Compound  Space group  Case  measured  Functional  Remark  Result
rhombohedral GeTe  -  (0001) biaxial strain, ε$_∥$ = +2%, ε$_⊥$ = 0  -  DFT-PBE  -  calculated lowest direct bandgap 0.804 eV
layered lithium cobalt oxide  No. 166  +1.5% biaxial strain parallel to (0001), zero out-of-plane strain  -  RPBE  -  wavenumber of the lowest-lying optical phonon at the Brillouin zone centre (negative if imaginary) 219.2 cm^-1
BN  P-6m2  at 6 GPa  BN (hexagonal (h-BN), P63/mmc): smallest direct gap 6.4 eV (film, 300 K, photocurrent spectroscopy)  PBE0  -  calculated lowest direct bandgap 6.399 eV
CuAu-type NaBi  -  -  -  DFT-PBEsol  without LO-TO splitting  highest phonon wavenumber at q = 0 (without LO–TO splitting) 161 cm^-1